DFT results

compound & symmetry & experimental value & theory & ΔEf [eV per atom] \\
\hline
ordered K0.5Na0.5ScO2 & R-3m & - & DFT (r2SCAN) & -3.07 \\
PuAl4 & I4/mmm & PuAl4 (Imma): formation enthalpy = -181 kJ/mol & DFT (r2SCAN) & -0.27 \\
EuBeAsF & R-3m & - & DFT (r2SCAN) & -1.98 \\
Ba3In2O5I2 & I4/mmm & - & r²SCAN+rVV10 & -2.34 \\
La3Ni4Si4 & Immm & - & DFT (r2SCAN) & -0.76 \\
CaNi3Zn2 & P6/mmm & - & DFT (r2SCAN) & -0.25 \\
SrIr2Ge2 & I4/mmm & - & r²SCAN+rVV10 & -0.72 \\
OsSi4P4 & P1 & - & r²SCAN+rVV10 & -0.38 \\
TmNi4Zn & F-43m & - & DFT (r2SCAN) & -0.38 \\
ordered WSe1.5S0.5 & P21/m & - & r²SCAN+rVV10 & -0.69 \\
Th3Sn2O8 & I4/mmm & - & r²SCAN+rVV10 & -3.35 \\
cubic AlSb & - & formation enthalpy = -12.034 kcal/mol (298 K) & HSE06+D3 & -0.18 \\
Sr2SiSe4 & P21 & - & r²SCAN+rVV10 & -1.62 \\
Bi2Hg5Si4F36 & P-3 & - & DFT (r2SCAN) & -2.47 \\
TlCu2Se2 & I4/mmm & formation enthalpy = -118.6 kJ/mol (298 K, EMF of cells with a Cu+ solid electrolyte) & DFT (PBE) & -0.25 \\
KPt2Ga & P-3m1 & - & DFT (r2SCAN) & -0.32 \\
Pt2GaSn2 & P63/mmc & - & DFT (r2SCAN) & -0.48 \\
CaCd2Sb2 & P-3m1 & - & r²SCAN+rVV10 & -0.58 \\
Cr2RuC2 & Cmcm & - & DFT (r2SCAN) & 0.17 \\
Gd2RuPd & P4/mmm & - & DFT (r2SCAN) & -0.55 \\
SrMg2Pd & Cmcm & - & r²SCAN+rVV10 & -0.43 \\
CsNi2Si2 & I4/mmm & - & DFT (PBE) & -0.15 \\
Ni3RhGa3Ge & R3 & - & DFT (r2SCAN) & -0.43 \\
Ho2CuAuPb2 & P3m1 & - & DFT (r2SCAN) & -0.61 \\